750 °C-grown Ge_(1−x)Si_x:Ga (x = 40%, Ga concentration 10^19.6 cm⁻³) was studied in VASP (PBEsol) (remark: an upper limit), where its log10 of the compensating charge density in cm⁻³ equals 12.
niobium nickel phosphide (Nb4NiP) (No. 124) was studied in r²SCAN, where its calculated band gap equals 0.0 eV.
CuAlSiSe4 (I-4) was studied in HSE06+D3, where its net spin moment equals 0.0 Bohr magnetons per atom.
ThCo2GeSi (No. 107) was studied in r²SCAN, where its formation enthalpy equals -0.7 eV per atom.
Within r²SCAN, TiSiAs (P4/nmm) is found to have a net spin moment of 0.0 Bohr magnetons per atom.
Within our DFT code (PBE), the Rh3Ag overlayer on Rh(111) (+1% strain, 150 °C) is found to have a d-band centroid of -1.78 eV, a lowest ΔE for place exchange with the second layer of 0.78 eV, an E_ad of CO of -2.04 eV and a C–O stretching frequency of atop CO of 2015 cm^-1.
Within r2SCAN+rVV10, the (100) surface of FrPaO3 (Pm-3m) (another cut) (remark: may be polar) is found to have a surface energy γ of 1.3 J/m^2.
rubidium zinc tin telluride (Rb2ZnSnTe4) (No. 121) was studied in r2SCAN+rVV10, where its atomic volume equals 35 A^3/atom.
Within r2SCAN+rVV10, NaCl-type barium selenide is found to have a net spin moment of 0.0 Bohr magnetons per atom.
bismuth copper sulfide (BiCu3S3) (No. 19) was studied in HSE, where its calculated minimum vertical gap between the valence and conduction bands equals 1.84 eV. In the lab, BiCu3S3 (P212121) shows a smallest direct gap of 1.18 eV (film, 80 K, optical absorption onset).
Within optB86b-vdW, Sc2CBr2 (P-3m1) is found to have a formation enthalpy of -1.4 eV per atom.
Within r²SCAN, Al2O3: α-Al2O3 with 1 C, 1 N and 1 H added, and 1 Al removed, in charge state −1, structure ead434 is found to have a total energy change from the initial state of -1.01 eV.